Calculated properties

When rhombohedral GeTe is calculated with DFT-HSE06, the calculated Eg (direct) is 0.96 eV.
When CsAuTe (R-3c, No. 167) is calculated with DFT-HSE06, the calculated Eg (direct) is 2.51 eV.
We ran DFT-HSE06 on Lu3SeSF5 (P6_3mc, No. 186) and found that its calculated Eg (direct) is 3.24 eV.
We ran HSEsol on CsTlI2 (Fm-3m, No. 225) and found that its calculated Eg (direct) is 3.80 eV, its calculated Eg (with SOC) is 3.15 eV, its crystallographic density Dx is 6.05 g/cm3 and its E_compound − E_competing phases is 33 meV per atom.
We ran r²SCANh on TlInS2 (I-42d, No. 122) and found that its calculated Eg (direct) is 3.29 eV, its crystallographic density Dx is 5.58 g/cm3 and its E_compound − E_competing phases is 37 meV per atom. In the lab, TlInS2 (monoclinic layered, C2/c) shows a smallest direct gap of 2.28 eV (300 K, optical measurements).
We ran HSEsol on CsCuTe (P63/mmc) and found that its calculated Eg (direct) is 1.53 eV and its crystallographic density Dx is 5.50 g/cm3.
When Nb2SiTe4 (Pbam, No. 55) is calculated with DFT-PBE, the calculated Eg (direct) is 0.57 eV.
When K2Cd(N3)4 (I-4, No. 82) is calculated with DFT-r2SCAN, the calculated Eg (direct) is 3.61 eV.
When Ca3Mn4Sc2O11 (Cm, No. 8) is calculated with r²SCAN+U, the calculated Eg (direct) is 0.50 eV.
We ran DFT-HSE06 on SrGe2O5 (C2/c, No. 15) and found that its calculated Eg (direct) is 4.40 eV and its crystallographic density Dx is 5.39 g/cm3.
When NaLi4F5 (I4/m, No. 87) is calculated with DFT-HSE06, the calculated Eg (direct) is 10.60 eV.
We ran DFT-HSE06 on CaLa2S4 (Pbam, No. 55) and found that its calculated Eg (direct) is 2.20 eV. Experimentally, CaLa2S4 (Th3P4 type, I-43d) has a band gap of 2.7 eV (powder).
When HgSO4 (Pmn2_1, No. 31) is calculated with r²SCANh, the calculated Eg (direct) is 3.45 eV, the crystallographic density Dx is 6.44 g/cm3 and the E_compound − E_competing phases is -69 meV per atom. In the lab, it shows a density of 6.47 g/cm³ (rhombic, 293 K).
When VBN2 (R3m, No. 160) is calculated with DFT-r2SCAN, the calculated Eg (direct) is 0.93 eV.
We ran DFT-HSE06 on K6Na5Al3H18 (Cmmm, No. 65) and found that its calculated Eg (direct) is 1.04 eV.
We ran DFT-HSE06 on Ba2MgCl6 (I4/m, No. 87) and found that its calculated Eg (direct) is 5.71 eV.
When CaSO4 (P-6m2) is calculated with DFT-HSE06, the calculated Eg (direct) is 5.14 eV.
We ran r²SCAN+U on LiMn2CrO6 (R3, No. 146) and found that its calculated Eg (direct) is 1.63 eV.
When TlAgS (Cmcm) is calculated with DFT-HSE06, the calculated Eg (direct) is 1.57 eV.
When LiZnVO4 (Pc, No. 7) is calculated with DFT-HSE06, the calculated Eg (direct) is 4.95 eV.
When Li3TaS4 (Pmn2_1, No. 31) is calculated with DFT-HSE06, the calculated Eg (direct) is 3.96 eV.
We ran DFT-HSE06 on Pb5I2F8 (R3m, No. 160) and found that its calculated Eg (direct) is 4.28 eV.
When CsSn2IrS6 (P-31m) is calculated with DFT-PBE, the calculated Eg (direct) is 1.79 eV.
When NaAg(CN)2 (C2/c) is calculated with DFT-HSE06, the calculated Eg (direct) is 3.89 eV.
We ran DFT-HSE06 on Si4As2S11 (Cm, No. 8) and found that its calculated Eg (direct) is 3.12 eV.
We ran r²SCAN+U on VO(OH) (Pnma, No. 62) and found that its calculated Eg (direct) is 0.81 eV.
When CsZr2N3 (I4/mmm, No. 139) is calculated with DFT-r2SCAN, the calculated Eg (direct) is 1.29 eV.
When rhombohedral Bi2Te3 is calculated with DFT-HSE06, the calculated Eg (direct) is 0.75 eV. Experimentally, it has a smallest direct gap of 0.18 eV.
We ran DFT-HSE06 on LiZnSbO4 (Imma, No. 74) and found that its calculated Eg (direct) is 3.43 eV.
We ran r²SCANh on CaMg3S4 (Pmn2_1, No. 31) and found that its calculated Eg (direct) is 4.49 eV, its crystallographic density Dx is 2.05 g/cm3 and its E_compound − E_competing phases is 101 meV per atom.
When Na5Ag2F8 (Immm, No. 71) is calculated with DFT-r2SCAN, the calculated Eg (direct) is 0.34 eV.
When KCrCl3 (C2/c, No. 15) is calculated with r²SCAN+U+rVV10, the calculated Eg (direct) is 1.70 eV.